Computed values

Q: What does AM05 give for trigonal Hf2TiO6 (space group P-3m1, #164)?
A: The V/N is 10.1 Å^3/atom.

Task: estimate the MACE-MPA-0 (machine-learned potential) result for cubic Zr3Ag (space group Pm-3m, #221) (-1% biaxial strain parallel to (001)).
Answer: V/N 21.3 Å^3/atom
Experimentally, unstrained Zr3Ag (P4/mmm) has a volume of 20.78 Å³/atom (diffraction).

Q: What does DFT-PBE give for orthorhombic NbTi3O8 (space group Pmm2, #25) (-2.4% biaxial strain parallel to (010))?
A: The V/N is 17.4 Å^3/atom.

Q: What does DFT-PBE give for η-AuSn4 (space group Ccce, #68) (-2.4% biaxial strain parallel to (100))?
A: The V/N is 25.7 Å^3/atom.
When unstrained AuSn4 (Aea2) is measured, the volume is 24.84 Å³/atom (diffraction).

Task: estimate the DFT-PBEsol result for monoclinic HfZrN (space group Pm, #6).
Answer: V/N 15.4 Å^3/atom

Task: estimate the DFT-PBEsol result for SiSn (space group Imm2).
Answer: V/N 26.8 Å^3/atom

Task: estimate the PET-MAD-S 1.6 (machine-learned potential) result for trigonal TaNbCN (space group P3m1, #156) (at 2.5 GPa).
Answer: V/N 10.8 Å^3/atom

Task: estimate the DFT-PBEsol result for monoclinic TiVSiGe (space group Pm, #6) (+1.6% biaxial strain parallel to (010)).
Answer: V/N 14.3 Å^3/atom